Simulation summary

## Ti4Nb2CN5 (space group C2/m), O incorporated on the N sublattice (site 3 of 3), sublattice concentration 1/15
r2SCAN meta-GGA results
a-axis length: 10.16 Å
b-axis lattice constant: 3.040 Å
c-axis length: 8.634 Å
average bond length at the dopant site (6 nearest neighbors): 2.262 Å
atomic volume change ΔΩ/Ω0: 0.271 %

## KMgAgSe2 (space group P2/c)
GGA-PBEsol results
mean atomic volume: 26.7 Å³/atom

## Zn4SSe3 (space group Cm)
HSE06 hybrid DFT results
ΔHf: -0.89 eV atom⁻¹

## wurtz-stannite Ag2ZnSiS4, (110) surface, t_film = 10.0 Å
PET-OMat-S (machine-learned potential) results
surface energy per unit area: 0.15 J m⁻²

## Y2Rh3Sn5 (space group Cmc21)
r2SCAN meta-GGA results
a-axis length: 4.411 Å
b-axis lattice constant: 26.35 Å
c-axis length: 7.233 Å
measured: a = 4.387, b = 26.212, c = 7.155 Å (diffraction, on the paper's own axes)

## Ta2WMoC4 (space group P3m1), (11-20) surface, t_film = 5.9 Å
r2SCAN meta-GGA results
surface energy per unit area: 3.22 J m⁻²

## RuRh2Pt (space group I4/mmm)
DFT-LDA results
electronic DOS in a window of about ±0.4 eV centered on the Fermi energy: 1.197 states/eV per atom

## La4AgGa (space group P4/mcc), Hf substituting for La, 1 in 16
vdW-DF3-opt2 results
electronic DOS in a window of about ±0.4 eV centered on the Fermi energy: 1.274 states/eV per atom

## ScTiGe4, (010) film, ≈9-Å-thick layer with the outermost Sc substituted by Lu, indices in the ordered crystal's lattice basis
r2SCAN meta-GGA results
workfunction: 4.32 eV

## Ti8C4O3 (space group C2/m), neutral vacancy on the C sublattice (site 3 of 3), 30 atoms per supercell, pure elements as reference
HSE06 hybrid DFT results
remark: doubtful: it includes the strain energy of another functional's geometry
formation energy E_f: 1.78 eV

## Na3InCl6 (space group P-31c), neutral vacancy on the Na sublattice (site 2 of 2), 40 atoms/cell
HSE06 hybrid DFT results
calculated max. energy gap near EF: 5.139 eV
calculated electronic gap between occupied and empty levels: 0.000 eV
total magnetization of the cell: 1 Bohr magnetons
maximum local spin moment: 0.078 Bohr magnetons

## Ru2Co (space group P-3m1), (0001) surface, t_film = 18.9 Å
GGA-PBEsol results
workfunction: 5.33 eV

## Ta2Mo3S10 (space group Cm), sheet, 2 monolayers
rev-vdW-DF2 results
calculated energy band gap: 0.00 eV

## Hf3GeCN (space group P-3m1), Al substituting for Ge, 1 in 6
SevenNet-0 (machine-learned potential) results
substitution energy: 0.41 eV

## Mg4NiCu2 (space group R-3m)
HSE06 hybrid DFT results
electronic DOS in a window of about ±0.4 eV centered on the Fermi energy: 0.318 states/eV per atom

## AgCd2AlO4 (space group I-42m)
MACE-MPA-0 (machine-learned potential) results
min. optical phonon freq. at Γ (imag. as negative): 57.61 cm^-1

## CuV2F12, sheet
GGA-PBEsol results
maximum local spin moment: 0.715 Bohr magnetons

## ScNi2Sb (space group P6_3/mmc), (10-10) surface, t_film = 10.9 Å
GGA-PBEsol results
surface energy per unit area: 1.95 J m⁻²

## La4AsTe3 (space group R-3m), neutral vacancy on the Te sublattice (site 1 of 2), 32 atoms/cell
GGA-PBEsol results
electronic DOS in a window of about ±0.4 eV centered on the Fermi energy: 0.627 states/eV per atom

## CaPtP (space group P-3m1), neutral Pt vacancy, 54-atom cell, from the pure elements
GGA-PBEsol results
remark: doubtful
formation energy E_f: 1.79 eV

## Ti4SnC2Se (space group P-6m2), (11-20) surface, t_film = 6.4 Å
DFT-LDA results
electronic DOS in a window of about ±0.2 eV centered on the Fermi energy: 0.713 states/eV per atom

## Al5AsSb4 (space group Imm2), (100) surface, 8.6 Å film
HSE06 hybrid DFT results
surface energy per unit area: 0.63 J m⁻²

## Ag2TeI6 (space group P-31m), sheet, 2 monolayers
rVV10 results
E_vac − E_CBM: 4.77 eV

## MgZnW2O8 (space group P2)
GGA-PBEsol results
electron effective mass m*: 1.72 m₀